formula, space group, case, method, remark, result, measured
monoclinic Mn₃Cd₃O₈, C2/m, "+1.5% strain along [010], no Poisson relaxation", DFT (PBEsol), doubtful, density of states within about 0.4 eV of the Fermi energy 0.256 states/eV per atom; spin polarization near the Fermi level 13.70 %, -
Ta2NbWS8, P2/m, -, DFT (PBEsol), -, density of states within about 0.4 eV of the Fermi energy 0.556 states/eV per atom, -
Nd2NiO4, Fmmm, at 5 GPa, DFT (r2SCAN), -, maximum local spin moment 2.890 μB, "Nd2NiO4 (P42/ncm): ordered moment = 3.2 μB (for Nd, at 1.5 K, by neutron diffraction, on a polycrystal)"
trigonal MgZnO₂, P3m1, under biaxial strain of -1.5% in the (0001) plane, PET-MAD-S 1.6 (machine-learned potential), -, strain energy E_s 4.142 meV per atom; ⟨σ_∥⟩ (tension positive) -3.911 GPa, -
Ba2LuRuO6, Fm-3m, -, DFT (r2SCAN), not the ground state, maximum local spin moment 2.064 μB, "ordered moment = 2.43 μB (for Ru, with the magnetic form factor of Zr⁺, at 5 K, by neutron diffraction, on a powder)"
cubic CsPbF3, Pm-3m, -, HSE06@PBE, -, calculated E_g 3.32 eV, -
diamond (carbon), -, -, HSE03, -, calculated minimum direct band gap 6.740 eV, smallest direct gap = 7.35 eV (diamond)
tetragonal MgSiF₆ (magnesium fluosilicate), P4/mmm, -, DFT (PBEsol), -, conduction-band effective mass 0.75 m_0, -
PbCl2, -, "sheet, on the lattice of PbBr2", HSE06@PBE, -, calculated E_g 3.90 eV, -
L10 PtZn, -, -, DFT-LDA, without LO-TO splitting, highest Γ-point phonon frequency 215 cm^-1, -
cubic Li₂AgAl, Fm3̄m, -, RPBE, -, elastic stiffness c44 47.45 GPa; polycrystalline Poisson's ratio ν (Hill average) 0.292, -
tetragonal Fe₂OSeI₂, P4mm, -, rev-vdW-DF2, -, formation energy from the elements -0.54 eV atom⁻¹, -
orthorhombic PtPdSi₂, Pmn2₁, uniaxial strain ε = +2.4% along [100], DFT (PBEsol), -, largest Pd–ligand distance in the first coordination shell 2.899 Å; mean transverse normal strain -0.909 %, -
tetragonal Nb₃ZrO₈, I4̄2m, under biaxial strain of +1.5% in the (110) plane, MACE-MPA-0 (machine-learned potential), "doubtful: the cells may differ in a second way, such as a distortion that only some of them made, so their differences needn't come from the stated change", mean atomic volume 11.4 A^3/atom, -
kyawthuite (bismuth antimonate), -, under biaxial strain of +1% in the (001) plane, HSE06@PBE, "doubtful: the k-points may have missed a band edge, or a crossing of bands", calculated minimum direct band gap 4.327 eV, -
Cd4HgS5, Imm2, +3% biaxial strain in the (001) plane, HSE06+D3(BJ), doubtful: it includes the strain energy of another functional's geometry, strain energy E_s 5.287 meV per atom, -
tetragonal NaSbO₃ (sodium metaantimonate), P4/mbm, external pressure of 8 GPa, HSE06@PBE, -, calculated minimum direct band gap 3.856 eV, "NaSbO3 (ilmenite, R-3) at ambient pressure: band gap = 3.6 eV"
hexagonal Na3Sb, P63/mmc, +0.75% biaxial strain in the (0001) plane, DFT (PBEsol), -, minimum optical phonon frequency ω_min at the Γ point (imaginary modes negative) 46.11 cm^-1, -
monoclinic HfZr₆CN₆, Cm, -, DFT-LDA, -, lattice parameter a 10.16 Å; lattice parameter b 4.533 Å; lattice parameter c 7.180 Å; ρ_calc 8.339 g/cm³; mean nearest-neighbor separation 2.251 Å; cell angle beta (conventional cell) 98.14 °, -
GeS (germanium(II) sulfide), -, isolated sheet, DFT-LDA, -, minimum optical phonon frequency ω_min at the Γ point (imaginary modes negative) 77.35 cm^-1, -
B2 ScRu, Pm-3m, -, TPSS, without LO-TO splitting, highest Γ-point phonon frequency 224 cm^-1, -
rhombohedral Si₅Ge₄Sn, R3m, -, DFT (PBE), -, density of states within about 0.2 eV of the Fermi energy 0.083 states/eV per atom, -
tetragonal Cd₇Ge, P4/mmm, same cell size and shape as Cd₇Sn, DFT (r2SCAN), -, mean nearest-neighbor separation 3.164 Å; average distance from the Ge site to its 12 nearest neighbors 3.164 Å, -
trigonal Hg₂Mn₂SeTe₃, P3m1, -, DFT (PBE), -, net magnetization 0.71 μB/atom, -
trigonal GaAlNP, P3m1, -, PET-OMAD-S+D3(BJ) (machine-learned potential), -, isotropic shear modulus μ (Hill approximation) 52.15 GPa; VRH Young's modulus 136.7 GPa; elastic stiffness c11 187.4 GPa; elastic stiffness c12 79.68 GPa; elastic stiffness c13 78.39 GPa; elastic stiffness c33 239.6 GPa, -
cubic BaZrPt₄, F4̄3m, -, DFT (PBEsol), -, mean atomic volume 18.8 A^3/atom, -
KNaNiF4, I4mm, -, DFT (r2SCAN), doubtful: it includes the strain energy of another functional's geometry, formation energy from the elements -2.66 eV atom⁻¹, -
vacancy-ordered double perovskite Cs2PbCl6, Fm-3m, -, DFT (PBE), doubtful, m_h* (harmonic average over directions) 2.103 m_0, -
Ru4Ge3Si, R3, -1.5% biaxial strain in the (0001) plane, GW (G₀W₀@PBE), "doubtful: the step to a band edge, which was taken from another method's bands, may not hold here", calculated minimum direct band gap 0.330 eV, -
MoVS4, P-6m2, "+1.5% biaxial strain in the (0001) plane, other dimensions held", LDA (VWN), -, net magnetization 0.00 μB/atom, -
trigonal WTaTe₄, P3̄m1, -, rVV10, -, bulk modulus B_0 39 GPa, -
corundum-type gallium sesquioxide, -, external pressure of 1.5 GPa, PBE+D3(BJ), -, mean atomic volume 10.0 A^3/atom, "Ga2O3 (C2/m) at ambient pressure: volume = 10.44 Å³/atom (273 K, diffraction)"